Simulation summary

At the DFT (r2SCAN) level, PrZn3MnN4 in P2/m, monoclinic shows a volume of 12.3 Å³/atom. At the DFT (r2SCAN) level, TiVAl4 in P4/nmm shows a volume of 15.0 Å³/atom. At the DFT (r2SCAN) level, Ta6Co6Si in R-3m shows a volume of 14.3 Å³/atom. At the DFT (r2SCAN) level, HfMoO5 in Pnma, orthorhombic shows a volume of 19.0 Å³/atom. At the r2SCAN+rVV10 level, Pr2B4O8ICl in P1, triclinic shows a volume of 14.3 Å³/atom. At the r2SCAN+U level, CoMnF6 in P-1, triclinic shows a volume of 14.6 Å³/atom. At the DFT (r2SCAN) level, K2Na3B3 in Pmmm shows a volume of 31.6 Å³/atom. According to DFT (r2SCAN), Sr4CoN3 in C2/m, monoclinic has a volume of 21.7 Å³/atom. At the r2SCAN+rVV10 level, ScAlP2 in I41/amd, tetragonal shows a volume of 17.6 Å³/atom. According to r2SCAN+U+rVV10, TiSbO2 in Cmc21, orthorhombic has a volume of 15.2 Å³/atom. At the DFT (r2SCAN) level, Cu2FeAlS4 in I-42m, tetragonal shows a volume of 18.3 Å³/atom. At the DFT (r2SCAN) level, CaPd4Si2 in P42/mnm, tetragonal shows a volume of 16.3 Å³/atom. According to r2SCAN+rVV10, Pb4S3F2 in R-3m, rhombohedral has a volume of 23.8 Å³/atom. At the DFT (r2SCAN) level, Ca2LaSnN in P4/mmm, tetragonal shows a volume of 24.6 Å³/atom. At the r2SCAN+rVV10 level, rock-salt CdTe shows a volume of 27.7 Å³/atom. In experiments on CdTe (F-43m), the volume is 34.01 Å³/atom (diffraction). According to DFT (r2SCAN), La2SbSe in R-3m has a volume of 31.9 Å³/atom.